DFT results

r2SCAN+U+rVV10 predicts that monoclinic Cl2I4Rb2V (space group No. 12) (remark: not an altermagnet) has a maximum spin polarization of the current over all directions of 0.00 %, a maximal altermagnetic spin-splitting energy of 0.00 eV and an average altermagnetic (AM) splitting of opposite-spin bands of 0.000 eV.
DFT (r2SCAN) gives monoclinic Au3Bi2Cs2K (space group No. 11) a density of 7.11 g/cm^3 and an E_coh of 2.56 eV per atom.
DFT (r2SCAN) predicts that orthorhombic BaMnSbSe4 (space group No. 62) has a computed bandgap energy of 0.24 eV.
r2SCAN+U gives orthorhombic NbO8W3 (space group No. 44) a maximum local magnetic moment of 1.35 μ_B, a Js of 0.00 T and a ferromagnetic stabilization energy relative to the lowest competing magnetic order of -2 meV per magnetic atom.
r2SCAN+U predicts that monoclinic CrO4V (space group No. 13) has a density of 4.81 g/cm^3 and an energy above the convex hull of competing phases of 46 meV per atom.
Experimentally, Bi (R-3m) has a volume of 34.99 Å³/atom (4 K, diffraction). r2SCAN+rVV10 predicts that hexagonal Bi (space group No. 191) has a volume per atom of 32.6 Å³/atom.
DFT (PBEsol) gives the rhombohedral AlCu3Ga4N4V12 (3-1-21) surface (space group No. 146) a γ_surf of 2.74 J/m².
r2SCAN+rVV10 gives the hexagonal Co3MnTa2 (10-12) surface (space group No. 194) a γ_surf of 3.08 J/m².
DFT (r2SCAN) predicts that Sr3Sn3Bi4 (space group P21/m) (no spin) has a formation energy of -0.55 eV per atom.
r2SCAN+rVV10 predicts that Ru3P4 (space group Pmn21) has a volume per atom of 14.5 Å³/atom.
r2SCAN+U gives orthorhombic F4Fe (space group No. 43) a density of 3.64 g/cm^3.
DFT (r2SCAN) gives VWB (space group Pnma) a magnetic moment per atom of 0.00 μB per atom.
hybrid DFT (HSE06) gives Na3Si3N5 (space group P-1) a volume per atom of 11.9 Å³/atom.
DFT (r2SCAN) gives orthorhombic Mo5N4 (space group No. 31) (without spin polarization) a density of 9.21 g/cm^3, an E_coh of 5.72 eV per atom and a DOS(EF) of 0.308 per eV per atom.
hybrid DFT (HSE06) predicts that orthorhombic AgBiF6Tl (space group No. 65) has a computed bandgap energy of 2.63 eV.
r2SCAN+rVV10 gives monoclinic Te5Y2Zr (space group No. 12) a volume per atom of 34.3 Å³/atom.
r2SCAN+U gives hexagonal FeO3Rh (space group No. 194) a maximum local magnetic moment of 3.71 μ_B, a Js of 0.00 T and a ferromagnetic stabilization energy relative to the lowest competing magnetic order of -264 meV per magnetic atom.
hybrid DFT (HSE06) gives orthorhombic CuNa4O3 (space group No. 71) a maximum local magnetic moment of 0.65 μ_B and a Js of 0.00 T.
r2SCAN+rVV10 predicts that orthorhombic RhS3V (space group No. 62) has a volume per atom of 16.1 Å³/atom.
DFT (r2SCAN) gives the tetragonal Al2GaNi4 (110) surface (space group No. 139) (without spin polarization) a γ_surf of 1.62 J/m².
r2SCAN+DMFT at 600 K with a fixed double counting, paramagnetic predicts that Mo3CrRh11Pt (space group Amm2) (double counting: fixed, bands: r2scan, kelvin: 600) has an energy gap from paramagnetic DMFT of 0.0 eV, a DMFT persistent local moment of 1.74 μ_B and an equal-time local moment from DMFT of 2.71 μ_B.
r2SCANh predicts that cubic AlLi6Mg6P8Sc (space group No. 216) has a density of 2.01 g/cm^3 and an energy above the convex hull of competing phases of 67 meV per atom.
DFT (r2SCAN) predicts that triclinic Mo2O4Sr (space group No. 2) has a formation energy of -2.33 eV per atom.
hybrid DFT (HSE06) gives orthorhombic N3WY (space group No. 67) a computed bandgap energy of 2.56 eV.
DFT (r2SCAN) predicts that the tetragonal In2SnTe (111) surface (space group No. 122) has a γ_surf of 0.46 J/m².
r2SCAN+U predicts that rhombohedral NiO8Se2Sr (space group No. 148) (remark: the magnetic order is undecided) has a maximum local magnetic moment of 1.73 μ_B, a Js of 0.15 T and a ferromagnetic stabilization energy relative to the lowest competing magnetic order of 0.0 meV per magnetic atom.
DFT (r2SCAN) predicts that rhombohedral Mo4Si (space group No. 155) has a magnetic moment per atom of 0.00 μB per atom.
r2SCAN+rVV10 gives monoclinic RuSbTe4 (space group No. 12) a density of 6.97 g/cm^3, an energy above the convex hull of competing phases of 232 meV per atom, an E_coh of 3.28 eV per atom and a DOS(EF) of 0.52 per eV per atom.
r2SCAN+rVV10 predicts that tetragonal Ag5AlS4 (space group No. 82) has a computed direct band gap of 1.58 eV.
DFT (r2SCAN) predicts that the orthorhombic Cr2GeN (010) surface (space group No. 63) has a γ_surf of 1.06 J/m².
hybrid DFT (HSE06) predicts that orthorhombic CrO2Sr (space group No. 63) has a computed bandgap energy of 2.99 eV.
DFT (r2SCAN) predicts that the tetragonal Cr2Si2Th (001) surface (space group No. 139) has a γ_surf of 2.17 J/m².